At the HISS level, Cd on the In site in Y3Rh2AuIn3 (P-62m, No. 189) (x_Cd = 16.7%) shows an electronic density of states near the Fermi level (within about 0.4 eV) of 0.450 states/eV per atom. At the DFT-PBEsol level, PtPd8Sn2 (Immm, No. 71) shows an electronic density of states near the Fermi level (within about 0.4 eV) of 0.627 states/eV per atom, an arithmetic mean of the Voigt and Reuss shear moduli of 43.36 GPa, a Hill-averaged Young's modulus of 119.9 GPa, a Poisson's ratio (Hill) of 0.383, a vL (polycrystal) of 4.348 km s⁻¹ and a transverse sound velocity vt of the polycrystalline aggregate of 1.895 km s⁻¹. According to hybrid DFT (HSE06), Cu substituting for Ni in Y3Pt2Ni (P4/mmm) (25% Cu) (remark: doubtful: the k-mesh, or the interpolation on it, may be too coarse) has an electronic density of states near the Fermi level (within about 0.4 eV) of 0.522 states/eV per atom. At the vdW-DF3-opt2 level, Hf4NiSn (P4/mcc) shows an electronic density of states near the Fermi level (within about 0.4 eV) of 1.106 states/eV per atom. At the DFT (r2SCAN) level, Nb5V3C3N5 (P3m1, No. 156) shows an electronic density of states near the Fermi level (within about 0.4 eV) of 0.495 states/eV per atom. At the DFT (r2SCAN) level, Pd4In3Al (P4/mmm) (remark: doubtful) shows an electronic density of states near the Fermi level (within about 0.4 eV) of 0.289 states/eV per atom. At the DFT (r2SCAN) level, Sc6Sn2Si (P31m) shows an electronic density of states near the Fermi level (within about 0.4 eV) of 1.156 states/eV per atom. At the HSE12s level, Ba2Ag4SbAs3 (C222, No. 21) shows an electronic density of states near the Fermi level (within about 0.4 eV) of 0.249 states/eV per atom. According to DFT (r2SCAN), TiMo2W3PtAl (P1, No. 1) has an electronic density of states near the Fermi level (within about 0.4 eV) of 0.854 states/eV per atom, an arithmetic mean of the Voigt and Reuss shear moduli of 110.2 GPa, a Hill-averaged Young's modulus of 288.6 GPa, an enthalpy of mixing ΔH_mix from the Pmm2 end members TiMo5PtAl and TiW5PtAl of 3.003 meV/atom, a Poisson's ratio (Hill) of 0.310 and a vL (polycrystal) of 5.425 km s⁻¹. At the HSEsol level, Mn on the Pd site in PdTe5 (P2/m, No. 10) (substituted fraction x = 1/4) shows an electronic density of states near the Fermi level (within about 0.4 eV) of 0.320 states/eV per atom, a spin polarization ratio near the Fermi energy of 12.59 %, a total spin moment ms of the cell of 3.905 Bohr magnetons and a largest local magnetic moment (spin contribution) of 4.316 Bohr magnetons. According to OFR2, Pt on the Rh site in MgScRhZn (F-43m, No. 216) (substituted fraction x = 1/8) has an electronic density of states near the Fermi level (within about 0.4 eV) of 0.586 states/eV per atom. At the DFT-PBEsol level, Pd4PtNiGe3 (P1) shows an electronic density of states near the Fermi level (within about 0.4 eV) of 0.259 states/eV per atom. According to DFT-PBEsol, gamma′-Ni3Al has an electronic density of states near the Fermi level (within about 0.4 eV) of 0.963 states/eV per atom, a spin polarization ratio near the Fermi energy of -23.79 % and a largest local magnetic moment (spin contribution) of 0.239 Bohr magnetons. Experiment gives it an ordered moment of 0.075 μB (cubic Cu3Au type (L1_2), for Ni, magnetisation). At the hybrid DFT (HSE06) level, Sc substituting for Zr (next to 2 N and 2 Ru) in Zr4RuN2 (Cmcm) (1 in 16) shows an electronic density of states near the Fermi level (within about 0.4 eV) of 0.344 states/eV per atom. At the WC level, HfCo8 (I4/mmm, No. 139) shows an electronic density of states near the Fermi level (within about 0.4 eV) of 1.127 states/eV per atom, a spin polarization ratio near the Fermi energy of -53.18 % and a largest local magnetic moment (spin contribution) of 1.399 Bohr magnetons. According to HSEsol, a neutral In vacancy in Zr4InC2Se (P-6m2) (32-atom cell) has an electronic density of states near the Fermi level (within about 0.4 eV) of 0.260 states/eV per atom. At the MS0 level, Cr23C6 (Fm-3m, No. 225) shows an electronic density of states near the Fermi level (within about 0.4 eV) of 0.745 states/eV per atom. At the DFT-PBEsol level, Pt2Ni3Cu5 (P-6m2, No. 187) shows an electronic density of states near the Fermi level (within about 0.4 eV) of 1.022 states/eV per atom. According to HISS, TaMo2RuGe8 (Pm) has an electronic density of states near the Fermi level (within about 0.4 eV) of 0.170 states/eV per atom. According to hybrid DFT (HSE06), a neutral vacancy on the Ni sublattice in Co2Pt3Ni (P-3, No. 147) (calculated in a cell of 36 atoms) (remark: doubtful: the cells may be in different spin or electronic states, so their differences needn't come from the stated change) has an electronic density of states near the Fermi level (within about 0.4 eV) of 0.325 states/eV per atom, a spin polarization ratio near the Fermi energy of -10.34 %, a total spin moment ms of the cell of 36.98 Bohr magnetons and a largest local magnetic moment (spin contribution) of 2.392 Bohr magnetons. According to MN15-L, Ti2Mo2Rh (I4/mmm, No. 139) has an electronic density of states near the Fermi level (within about 0.4 eV) of 0.500 states/eV per atom. At the DFT (LDA) level, B on the O site in La2BiO2 (I4/mmm, No. 139) (x_B = 25%) shows an electronic density of states near the Fermi level (within about 0.4 eV) of 0.321 states/eV per atom. According to DFT (r2SCAN), Ag on the Mg site in Mg4As3 (I-43d, No. 220) (substituted fraction x = 1/16) has an electronic density of states near the Fermi level (within about 0.4 eV) of 0.080 states/eV per atom. At the DFT (r2SCAN) level, a neutral vacancy on the Ba sublattice (next to 8 Ba, 3 Ga and 4 Ge) in Ba4Ga3Ge (Pmm2, No. 25) (calculated in a cell of 32 atoms) shows an electronic density of states near the Fermi level (within about 0.4 eV) of 0.782 states/eV per atom. At the MGGAC level, Ru3Rh4Co7 (P3m1, No. 156) shows an electronic density of states near the Fermi level (within about 0.4 eV) of 1.026 states/eV per atom, a spin polarization ratio near the Fermi energy of -20.30 % and a largest local magnetic moment (spin contribution) of 2.053 Bohr magnetons. According to DFT-PBEsol, a neutral Ru vacancy (next to 6 Al and 3 U) in URuAl (P-62m) (27-atom cell) has an electronic density of states near the Fermi level (within about 0.4 eV) of 1.886 states/eV per atom, a spin polarization ratio near the Fermi energy of 44.93 %, a total spin moment ms of the cell of 12.5 Bohr magnetons and a largest local magnetic moment (spin contribution) of 1.294 Bohr magnetons. According to DFT-PBEsol, a neutral Sr vacancy (site 2 of 3) in Ba2Sr8Mg (P4/mmm) (33-atom cell) has an electronic density of states near the Fermi level (within about 0.4 eV) of 1.538 states/eV per atom. According to OFR2, YAuSi (P63/mmc, No. 194) has an electronic density of states near the Fermi level (within about 0.4 eV) of 0.422 states/eV per atom. According to DFT (r2SCAN), Ge substituting for Al in LaCo4Al (P-6m2) (1 in 6) has an electronic density of states near the Fermi level (within about 0.4 eV) of 0.908 states/eV per atom, a spin polarization ratio near the Fermi energy of -52.42 %, a total spin moment ms of the cell of 31.89 Bohr magnetons and a largest local magnetic moment (spin contribution) of 1.844 Bohr magnetons. According to HSE06+D3(BJ), ZrTiTe4 (P2/m) has an electronic density of states near the Fermi level (within about 0.4 eV) of 0.255 states/eV per atom. According to HSE06+D3(BJ), a neutral vacancy on the W sublattice (site 2 of 2) in VW2TaS8 (P3m1, No. 156) (calculated in a cell of 36 atoms) has an electronic density of states near the Fermi level (within about 0.4 eV) of 0.104 states/eV per atom, a spin polarization ratio near the Fermi energy of -10.67 % and a largest local magnetic moment (spin contribution) of 1.177 Bohr magnetons. According to SOGGA, Zn on the Mg site in MgZr2In (P4/mmm, No. 123) (substituted fraction x = 1/8) has an electronic density of states near the Fermi level (within about 0.4 eV) of 0.842 states/eV per atom.